Calculated properties

| Formula | Space group | Case | experiment | Functional | Remark | Result |
|---|---|---|---|---|---|---|
| Cd3PbSTe3 | P3m1 | - | - | HSE06 | - | mean electron mass 0.29 m_e |
| MgIn2HfO6 | R3 | - | - | PBEsol | - | static permittivity 14.6 |
| TaTi3C2 | Pm, #6 | lattice parameters set to HfTi3C2 values | - | PBEsol | - | phonon-limited resistivity at 300 K 35.1 μΩ cm |
| NaAlO2 | I-42d | - | - | r²SCAN | - | static permittivity 6.5 |
| ZrPtS2Se2 | C2/m, #12 | - | - | rVV10 | without LO-TO splitting | top optical phonon 302 cm-1 |
| Ca2HgZn3O6 | P3m1, #156 | - | - | HSE06 | - | volume 14.7 Å³/atom |
| rutile-type RuO2 | - | +2.25% [100]/[001] shear strain | unstrained RuO2 (P42/mnm): plasma energy 5.22 eV (Drude term of Drude-Lorentz fit, bulk) | PBEsol | - | density of states within about 0.2 eV of the Fermi level 0.584 states/eV per atom; Drude plasma energy (mean over directions) 3.663 eV; resistivity times mean free path, ρλ (mean over directions) 11.55 10⁻¹⁶ Ω m²; energy relative to the unstrained cell 1.866 meV/atom; shear stress 2.595 GPa |
| Pt3Se4S4 | R3, #146 | - | - | LAK | doubtful: it includes the strain energy of another functional's geometry | energy of formation -0.15 eV/atom |
| inverse Heusler Fe2CoSi | - | (001) biaxial strain, ε = +1.5% | unstrained Fe2CoSi (F-43m): saturation moment per atom 1.3 μB (polycrystal, 1.8 K, SQUID magnetometry) | PBEsol+SOC | - | net moment 1.23 μB/atom |
| BeCd3S2Se2 | R3m, #160 | (10-10) biaxial strain, ε = +0.5% | - | r²SCAN | without LO-TO splitting | top optical phonon 588 cm-1 |
| HgCdTe2 | Cm | - | - | PET-OMat-S+D3(BJ) (machine-learned potential) | - | lowest optical phonon at the zone centre (negative if imaginary) 13.88 cm⁻¹ |
| Au3Ag | Pmm2, #25 | - | - | r²SCAN | - | calculated band gap 0.00 eV |
| SrTiF5 | C2/c, #15 | P = 6 GPa | - | HSE06 | - | calculated band gap 3.32 eV |
| AgAl4 | R-3m, #166 | - | - | PBEsol | - | density of states within about 0.2 eV of the Fermi level 0.357 states/eV per atom |
| Nb11Fe | Immm, #71 | - | - | PBEsol | - | lowest optical phonon at the zone centre (negative if imaginary) 105.0 cm⁻¹ |
| LiIrS2 | P-3m1, #164 | - | - | PET-OMAD-S (machine-learned potential) | - | lowest optical phonon at the zone centre (negative if imaginary) 164.3 cm⁻¹ |
| Hf3VAl2C2 | P3m1, #156 | - | - | PBEsol | doubtful: the average over energy may be far from the value at the Fermi level itself, and can even change the other way | density of states within about 0.2 eV of the Fermi level 0.458 states/eV per atom |
| tetragonal WO3 | P4/ncc, #130 | (001) biaxial strain, ε = -1% | unstrained WO3 (phase not stated): band gap 2.8 eV (orthorhombic) | LDA | - | calculated band gap 1.17 eV |
| Ta2AgPdAl2 | C2/m, #12 | lattice parameters set to Ta2CuPdAl2 values | - | r²SCAN | without LO-TO splitting | top optical phonon 518 cm-1 |
| PbRuTeO6 | P312, #149 | (0001) biaxial strain, ε = +2% | - | SevenNet-0 (machine-learned potential) | without LO-TO splitting | top optical phonon 555 cm-1 |
| Rh2PtCu3 | Amm2, #38 | +2.25% [100]/[010] shear strain | - | r²SCAN | without LO-TO splitting | top optical phonon 237 cm-1 |
| La2GeMoO8 | I-4, #82 | - | - | r²SCAN | - | calculated smallest direct gap 2.984 eV |
| Ag2RbPS4 | I-42m, #121 | - | - | SOGGA | - | hole mass (harmonic mean over directions) 0.553 m_e; shear modulus (Hill average) 13.57 GPa; Young's modulus (Hill average) 37.12 GPa; elastic constant C11 79.05 GPa; elastic constant C12 60.46 GPa |
| KLiZnTe2 | I-4m2, #119 | - | - | PBEsol | without LO-TO splitting | top optical phonon 344 cm-1 |
| CdHg4S3Te2 | Cm, #8 | - | - | Stillinger-Weber (force field) | - | shear modulus (Hill average) 19.49 GPa; Young's modulus (Hill average) 52.34 GPa; highest zone-centre vibration of the computed cell 341.3 cm⁻¹; Poisson's ratio (Hill average) 0.343; longitudinal speed of sound in a polycrystal 3.308 km/s; transverse speed of sound in a polycrystal 1.617 km/s |
| CsLiCdO2 | C2/m, #12 | - | - | r2SCAN+rVV10 | - | hole mass (harmonic mean over directions) 1.633 m_e |
| Ge4C | R3m | +3% biaxial strain in the (0001) plane | - | PBEsol | - | density of states within about 0.2 eV of the Fermi level 0.120 states/eV per atom; energy relative to the unstrained cell 17.60 meV/atom; mean in-plane stress, positive in tension 4.915 GPa |
| Mo4GaGe | P4/mmm, #123 | - | - | r²SCAN | - | resistivity times mean free path, ρλ (along c) 10.32 10⁻¹⁶ Ω m² |
| CdZn3SeTe3 | Amm2, #38 | - | - | r2SCAN+D4 | - | energy of formation -0.56 eV/atom |
| Na2YSbO4 | P2/m | - | - | r2SCAN+D3(BJ) | without LO-TO splitting | top optical phonon 491 cm-1 |
| LiZrPtIn | F-43m, #216 | (001) biaxial strain, ε = -1% | - | PBEsol on HSE06 bands with spin–orbit coupling | - | electron mobility at 300 K (mean over directions) 36.16 cm²/(V s); electron mobility at 300 K (in the strained plane, on average) 37.10 cm²/(V s); electron mobility at 300 K (normal to the strained plane) 34.30 cm²/(V s); hole mobility at 300 K (mean over directions) 37.28 cm²/(V s); hole mobility at 300 K (in the strained plane, on average) 39.60 cm²/(V s); hole mobility at 300 K (normal to the strained plane) 32.64 cm²/(V s) |
| Sr2CdO3 | I4/mmm | at 8 GPa | - | MACE-MPA-0 (machine-learned potential) | - | volume 15.1 Å³/atom |